BiGaS₃ [#11]
functional: vdW-DF3-opt1
remark: doubtful: it relaxed to a cell whose proportions differ from the given one's by over 8%
average volume per atom: 23 Å3/atom

Zn₃Pd₂Sc [#99]
functional: N12
average volume per atom: 15 Å3/atom

Al₃B₂Sb₅ [#44]
functional: DFT-PBEsol
average volume per atom: 24 Å3/atom

Hg3PbSe4 [P-43m]
functional: DFT (r2SCAN)
average volume per atom: 32 Å3/atom

germanium disulfide [#122], under 2 GPa pressure
functional: DFT-PBEsol
average volume per atom: 21 Å3/atom
expt.: GeS2 (I-42d) at ambient pressure: volume = 22.88 Å³/atom (diffraction)

alpha-tin monosulfide [#62], under 3 GPa pressure
functional: DFT-PBEsol
average volume per atom: 22 Å3/atom
expt.: SnS (Pnma) at ambient pressure: volume = 24.54 Å³/atom (diffraction)

ordered Si₀.₅Ge₀.₅ [#69], -1.5% equibiaxial strain in (001)
functional: DFT-PBEsol
average volume per atom: 22 Å3/atom

Ni2AgCuIn2 [P3m1], -3% biaxial strain in the (11-20) plane
functional: SevenNet-l3i5 (machine-learned potential)
average volume per atom: 15 Å3/atom

AlGaIn₄As₆ [#156]
functional: DFT (r2SCAN)
average volume per atom: 27 Å3/atom

CO2 [Pnma], at 3 GPa
functional: r²SCAN+D3(BJ)-ATM
average volume per atom: 12 Å3/atom
expt.: CO2 (Pa-3) at ambient pressure: volume = 14.82 Å³/atom (150 K, diffraction)

Ga₂ZnIr₃ [#123]
functional: DFT-PBEsol
average volume per atom: 14 Å3/atom

K₄SiCN₄ [#12]
functional: DFT-PBEsol
average volume per atom: 20 Å3/atom

TiHfSi [#129]
functional: r²SCAN+SOC
average volume per atom: 17 Å3/atom

Zn3Mg3Se5Te [P3m1]
functional: DFT-PBEsol
average volume per atom: 25 Å3/atom

SnTi₂GeO₈ [#65]
functional: PET-OMAD-S (machine-learned potential)
average volume per atom: 11 Å3/atom

BiSr₂Br₂ [#139]
functional: SevenNet-0 (machine-learned potential)
average volume per atom: 37 Å3/atom

WV₄Zr [#216], under 9 GPa pressure
functional: DFT (r2SCAN)
average volume per atom: 15 Å3/atom

ordered Mg₀.₅Zn₀.₅O [#129], under 4 GPa pressure
functional: DFT (LDA)
average volume per atom: 9 Å3/atom

GaSnCsF₆ [#1]
functional: DFT-PBEsol
average volume per atom: 18 Å3/atom

PbCdK₂O₄ [#10]
functional: hybrid DFT (HSE06)
average volume per atom: 15 Å3/atom

CaScCuTe3 [Cmcm]
functional: DFT (LDA)
average volume per atom: 24 Å3/atom

AgCo₂Zr₂ [#71]
functional: PET-OMat-S (machine-learned potential)
average volume per atom: 17 Å3/atom

BiIn₃Sb₄O₁₂ [#1]
functional: SevenNet-l3i5 (machine-learned potential)
average volume per atom: 19 Å3/atom

Hf3N4 [R-3m]
functional: WC
average volume per atom: 12 Å3/atom
expt.: Hf3N4 (I-43d): volume = 10.75 Å³/atom (diffraction)